{"compound": "L21 AlCu2Zr", "method": "DFT-r2SCAN", "ħω_p [eV]": 5.5, "v_F,rms [×10⁶ m/s]": 0.75, "spin-summed Fermi-level DOS [per eV per atom]": 0.31, "electron-phonon coupling strength": 0.38, "electron–phonon transport coupling constant λ_tr": 0.44, "phonon energy at which the cumulative transport electron-phonon coupling reaches half its total [meV]": 9.8}
{"compound": "Co3Ga16Y4", "space_group": "P4/mmm, #123", "method": "DFT-r2SCAN", "ħω_p,a [eV]": 3.1, "Drude plasma energy ħω_p in the c direction [eV]": 1.5}
{"compound": "Heusler Cu2HfAl", "space_group": "Fm-3m", "method": "PBEsol with spin–orbit coupling", "ħω_p [eV]": 5.7, "v_F,rms [×10⁶ m/s]": 0.76, "spin-summed Fermi-level DOS [per eV per atom]": 0.31, "electron-phonon coupling strength": 0.33, "electron–phonon transport coupling constant λ_tr": 0.38, "phonon energy at which the cumulative transport electron-phonon coupling reaches half its total [meV]": 9.7}
{"compound": "SrRuB", "space_group": "P4/nmm", "method": "DFT-r2SCAN", "ħω_p [eV]": 3.5, "v_F,rms [×10⁶ m/s]": 0.45, "spin-summed Fermi-level DOS [per eV per atom]": 0.56, "electron-phonon coupling strength": 0.34, "electron–phonon transport coupling constant λ_tr": 0.28, "phonon energy at which the cumulative transport electron-phonon coupling reaches half its total [meV]": 18}
{"compound": "HfNi2Si2", "space_group": "I4/mmm, #139", "method": "DFT-r2SCAN", "ħω_p [eV]": 5.5, "v_F,rms [×10⁶ m/s]": 0.58, "electron–phonon coupling-weighted log-average phonon energy ħω_log [meV]": 19, "α²F(ω)/ω-weighted RMS phonon energy [meV]": 26, "EPC constant λ × second moment of the phonon energy ⟨ω²⟩ [meV²]": 200, "λ-weighted median phonon energy [meV]": 17}
{"compound": "PPd5Sn", "space_group": "P4/mmm, #123", "method": "PBEsol with spin–orbit coupling", "ħω_p,a [eV]": 4.3, "Drude plasma energy ħω_p in the c direction [eV]": 4.7}
{"compound": "Ge2Sc3", "space_group": "P4/mbm, #127", "method": "DFT-r2SCAN", "ħω_p,a [eV]": 3.5, "Drude plasma energy ħω_p in the c direction [eV]": 1.8}
{"compound": "zirconium tin carbide MAX phase", "space_group": "P6_3/mmc, #194", "method": "PBEsol with spin–orbit coupling", "ħω_p [eV]": 4.7, "v_F,rms [×10⁶ m/s]": 0.55, "electron–phonon coupling-weighted log-average phonon energy ħω_log [meV]": 21, "α²F(ω)/ω-weighted RMS phonon energy [meV]": 31, "EPC constant λ × second moment of the phonon energy ⟨ω²⟩ [meV²]": 430, "λ-weighted median phonon energy [meV]": 23}
{"compound": "moncheite (platinum ditelluride)", "method": "PBEsol with spin–orbit coupling", "ħω_p [eV]": 4.5, "v_F,rms [×10⁶ m/s]": 0.64, "spin-summed Fermi-level DOS [per eV per atom]": 0.46, "electron-phonon coupling strength": 0.35, "electron–phonon transport coupling constant λ_tr": 0.38, "phonon energy at which the cumulative transport electron-phonon coupling reaches half its total [meV]": 14, "experimental value": "plasma energy 3.43 eV (in the basal plane, at 10 K, from infrared reflectivity, on a single crystal)"}
{"compound": "B2Rh2Sr", "space_group": "Fddd, #70", "method": "DFT-r2SCAN", "ħω_p [eV]": 2.3, "v_F,rms [×10⁶ m/s]": 0.43, "spin-summed Fermi-level DOS [per eV per atom]": 0.17, "electron-phonon coupling strength": 0.20, "electron–phonon transport coupling constant λ_tr": 0.20, "phonon energy at which the cumulative transport electron-phonon coupling reaches half its total [meV]": 27}
{"compound": "B4Mg2Ru5", "space_group": "Pbam, #55", "method": "DFT-PBEsol", "ħω_p [eV]": 3.2, "v_F,rms [×10⁶ m/s]": 0.33, "electron–phonon coupling-weighted log-average phonon energy ħω_log [meV]": 23, "α²F(ω)/ω-weighted RMS phonon energy [meV]": 33, "EPC constant λ × second moment of the phonon energy ⟨ω²⟩ [meV²]": 310, "λ-weighted median phonon energy [meV]": 22}
{"compound": "sudburyite (palladium antimonide)", "method": "DFT-r2SCAN", "ħω_p,a [eV]": 6.9, "Drude plasma energy ħω_p in the c direction [eV]": 6.8}
{"compound": "PSbTi2", "space_group": "P6_3/mmc, #194", "method": "DFT-r2SCAN", "ħω_p [eV]": 2.3, "v_F,rms [×10⁶ m/s]": 0.33, "spin-summed Fermi-level DOS [per eV per atom]": 0.32, "electron-phonon coupling strength": 0.14, "electron–phonon transport coupling constant λ_tr": 0.15, "phonon energy at which the cumulative transport electron-phonon coupling reaches half its total [meV]": 28}
{"compound": "CaIr2Si2", "space_group": "I4/mmm, #139", "method": "DFT-r2SCAN", "ħω_p,a [eV]": 4.2, "Drude plasma energy ħω_p in the c direction [eV]": 5.2}
{"compound": "Ca2NiPt2", "space_group": "Immm, #71", "method": "DFT-r2SCAN", "ħω_p [eV]": 3.5, "v_F,rms [×10⁶ m/s]": 0.47, "spin-summed Fermi-level DOS [per eV per atom]": 0.41, "electron-phonon coupling strength": 0.17, "electron–phonon transport coupling constant λ_tr": 0.16, "phonon energy at which the cumulative transport electron-phonon coupling reaches half its total [meV]": 12}
{"compound": "Al3CZr5", "space_group": "P6_3/mcm, #193", "method": "DFT-r2SCAN", "ħω_p [eV]": 3.5, "v_F,rms [×10⁶ m/s]": 0.36, "spin-summed Fermi-level DOS [per eV per atom]": 0.69, "electron-phonon coupling strength": 1.20, "electron–phonon transport coupling constant λ_tr": 1.36, "phonon energy at which the cumulative transport electron-phonon coupling reaches half its total [meV]": 6.3}